TaCoRh$_{2}$ intermetallic (space group No. 123)
functional: HSE06
bulk elastic modulus: 287 GPa

Rb$_{2}$AcYTe$_{2}$S$_{2}$ (space group No. 10)
functional: PET-MAD-S 1.6 (machine-learned potential)
isotropic shear modulus μ (Hill approximation): 20.62 GPa
polycrystalline Young's modulus (Hill): 50.59 GPa
frequency of the highest optical mode at Γ in the computed cell: 223.9 cm^-1
mixing enthalpy with respect to P2/m Rb$_{2}$AcYTe$_{4}$ and P2/m Rb$_{2}$AcYS$_{4}$: 34.78 meV/atom
polycrystalline Poisson's ratio ν (Hill average): 0.226
longitudinal wave velocity of the polycrystalline aggregate: 3.520 km s⁻¹

Cs$_{2}$HfCl$_{4}$Br$_{2}$ (space group No. 12)
functional: vdW-DF2
remark: without LO-TO splitting
highest Γ-point phonon frequency: 290 cm^-1

Ti4Pt4In2BiSb (space group I-4)
functional: r²SCAN+D3(BJ)-ATM
calculated electronic band gap: 0.90 eV

strontium silver phosphide SrAg$_{2}$P (space group No. 119)
functional: PET-OMat-S (machine-learned potential)
bulk elastic modulus: 53 GPa

TaCo intermetallic (space group No. 221), at the lattice parameters of VCo
functional: mTASK
D(E) averaged from about 0.2 eV below to about 0.2 eV above E$_{F}$: 0.287 states/eV per atom
mean Fermi velocity ⟨v$_{F}$⟩: 6.489 10⁵ m/s
spin polarization ratio near the Fermi energy: 30.97 %
maximum local spin moment: 1.602 μB

ordered Zn$_{0.25}$Cd$_{0.75}$S$_{0.25}$Te$_{0.75}$ (space group No. 156)
functional: PBEsol
C44: 12.68 GPa
polycrystalline Poisson's ratio ν (Hill average): 0.380
longitudinal wave velocity of the polycrystalline aggregate: 3.257 km s⁻¹
aggregate shear-wave velocity V$_{S}$: 1.433 km s⁻¹
Debye temperature from elastic constants: 154.5 K

orthorhombic OsB$_{2}$ (space group No. 59), at 1.5 GPa
functional: PET-OMat-S (machine-learned potential)
volume per atom: 9.2 Å³/atom
expt.: OsB2 (Pmmn) at ambient pressure: volume = 9.14 Å³/atom (diffraction)

sodium cesium niobium oxide Na$_{2}$CsNbO$_{4}$ (space group No. 121)
functional: BLYP+D3(BJ)
volume per atom: 17.6 Å³/atom

Hg2Cd3S3Te2 (space group R3m)
functional: PBEsol
lowest zone-center optical phonon frequency (negative if imaginary): 16.38 cm^-1

scandium vanadium oxide Sc$_{2}$V$_{2}$O$_{7}$ (space group No. 12)
functional: r2SCAN
volume per atom: 12.7 Å³/atom

Co3In2Ge (space group Cmmm)
functional: r2SCAN
remark: without LO-TO splitting
highest Γ-point phonon frequency: 291 cm^-1

TaRh$_{3}$ intermetallic (space group No. 194)
functional: SevenNet-0 (machine-learned potential)
volume per atom: 14.9 Å³/atom
expt.: TaRh3 (Pm-3m): volume = 14.38 Å³/atom (diffraction)

ordered Al$_{0.5}$Ga$_{0.5}$N (space group No. 115)
functional: PET-MAD-S 1.6 (machine-learned potential)
average lattice thermal conductivity at 300 K: 116.6 W/m·K
κ$_{ph}$(300 K) perpendicular to the c axis: 134.7 W/m·K
phonon thermal conductivity along the c-axis at 300 K: 80.48 W/m·K
directionally averaged lattice thermal conductivity at 300 K without isotope scattering: 126.3 W/m·K

ordered Mg$_{0.25}$Zn$_{0.25}$Cd$_{0.5}$Te (space group No. 8)
functional: rSCAN
direction-averaged hole mass m$_{h}$ (harmonic mean): 0.265 m₀

silver sulfide AgS (space group No. 12)
functional: r2SCAN
D(E) averaged from about 0.4 eV below to about 0.4 eV above E$_{F}$: 0.352 states/eV per atom
frequency of the highest optical mode at Γ in the computed cell: 307.4 cm^-1

CaYCu$_{2}$Ga$_{4}$ intermetallic (space group No. 38)
functional: PBEsol
lowest zone-center optical phonon frequency (negative if imaginary): 90.67 cm^-1
λ$_{ep}$: 0.252
electronic mean free path ℓ at 300 K: 10.56 nm

MgIr$_{2}$Sn$_{2}$ intermetallic (space group No. 164)
functional: r2SCAN
ab-plane electron-phonon resistivity at 300 K: 12.54 μΩ-cm
c-axis ρ$_{e}$-ph at 300 K: 19.27 μΩ-cm
λ$_{ep}$: 0.318
electronic mean free path ℓ at 300 K: 10.13 nm

ordered MgSi$_{0.75}$Ge$_{0.25}$N$_{2}$ (space group No. 1), [010] axis strained uniaxially by -1.2%
functional: HSE06+BSE
refractive index n at 589 nm with electron-hole interaction: 2.202

indium gallium arsenide InGa$_{2}$As$_{3}$ (space group No. 12)
functional: PBEsol
lowest zone-center optical phonon frequency (negative if imaginary): 39.26 cm^-1
average lattice thermal conductivity at 300 K: 12.40 W/m·K
directionally averaged lattice thermal conductivity at 300 K without isotope scattering: 12.46 W/m·K

Li2BeZnSb2 (space group P-4m2)
functional: r2SCAN
direction-averaged hole mass m$_{h}$ (harmonic mean): 0.172 m₀

TaIr intermetallic (space group No. 62)
functional: rev-vdW-DF2
volume per atom: 16.2 Å³/atom
expt.: TaIr (Pmma): volume = 15.47 Å³/atom (diffraction)

calcium tin oxide Ca$_{6}$SnO$_{8}$ (space group No. 225)
functional: LDA
lowest zone-center optical phonon frequency (negative if imaginary): 135.6 cm^-1

SrTaF7 (space group P21/m)
functional: r²SCAN+D3(BJ)-ATM
ΔH$_{f}$: -3.84 eV atom⁻¹